Calculated properties

HfGeO4 in I41/a, As substituting for Ge, 25% As | SCAN+rVV10 | cell spin magnetic moment: 1 μB | maximum spin magnetic moment on a single atom: 0.275 μB
Ag4AuIn in C2/m, monoclinic, (100) surface plane, 13.0 Å slab | DFT-r2SCAN | average nearest-neighbor distance: 2.849 angstrom | film thickness (nucleus to nucleus): 11.42 angstrom | shortest nearest-neighbor distance: 2.826 angstrom
CaFMgO4V in C2/c, monoclinic, Sr(Ca) defect, substituted fraction x = 1/4 | DFT-r2SCAN | theoretical largest energy gap near the Fermi level: 4.212 eV | theoretical energy gap between occupied and unoccupied states: 4.212 eV
As2BaNi2O8 in R-3, rhombohedral | DFT-HSE06 | theoretical largest energy gap near the Fermi level: 4.583 eV | theoretical energy gap between occupied and unoccupied states: 4.583 eV | maximum spin magnetic moment on a single atom: 1.749 μB; vs experimental value: ordered moment = 2 μB (for Ni, 4.2 K, neutron diffraction)
Ba2CaS3 in Immm | DFT-PBEsol | volume: 29 A^3/atom
C6Si4TaTi in P3m1, trigonal, Ge(Si) defect (site 1 of 4), substituted fraction x = 1/16 | DFT-HSE06 | ΔE_sub: 1.2 eV
AgAlBNaS4 in C2, monoclinic | DFT-PBEsol | 50th-percentile optical transition energy: 6.025 eV
Chevrel-phase Mo3Te4, Au(Mo) defect, substituted fraction x = 1/12 | DFT-HSE06 | ΔE_sub: 1.2 eV
CoCr3Te8 in C2/m, monoclinic | DFT-HSE06 | theoretical bandgap: 0.0 eV
AlPt2 in Pnma, orthorhombic | DFT-r2SCAN | density of states within about 0.4 eV of the Fermi energy: 0.346 states/eV per atom | GH: 66.92 GPa | VRH Young's modulus: 182.6 GPa | Voigt-Reuss-Hill Poisson ratio ν_VRH: 0.364 | longitudinal wave speed cL in a polycrystal: 4.451 km s⁻¹ | polycrystalline shear wave velocity: 2.057 km s⁻¹
Al2Ga2TeSeS2 in Cm | r2SCAN+D3(BJ) | average distance d_avg from Ga to the 4 nearest atoms: 2.476 angstrom | average distance d_avg from Al to the 4 nearest atoms: 2.436 angstrom
Ba4BiOSb in I4mm, tetragonal | DFT-PBEsol | frequency of the lowest Γ-point optical mode (negative values denote imaginary frequencies): 45.37 cm⁻¹
Al5N6Sc in P3m1, trigonal, Ge(Al) defect (site 1 of 5), substituted fraction x = 1/20 | r2SCAN+D3(BJ) | cell spin magnetic moment: 1 μB | maximum spin magnetic moment on a single atom: 0.083 μB
P3Sc4Te in P63/mmc, hexagonal, N(P) defect (site 1 of 2), substituted fraction x = 1/18 | DFT-HSE06 | density of states within about 0.4 eV of the Fermi energy: 0.209 states/eV per atom
F2Fe, (001) thin film, approx. thickness 10 Å, Cl instead of the outermost F | DFT (LDA) | maximum spin magnetic moment on a single atom: 3.668 μB
SrLaAgSSe2 in Cmcm, As substituting for Se, 1 in 12 | r2SCAN+rVV10 (remark: doubtful) | cell spin magnetic moment: 0.333 μB | maximum spin magnetic moment on a single atom: 0.121 μB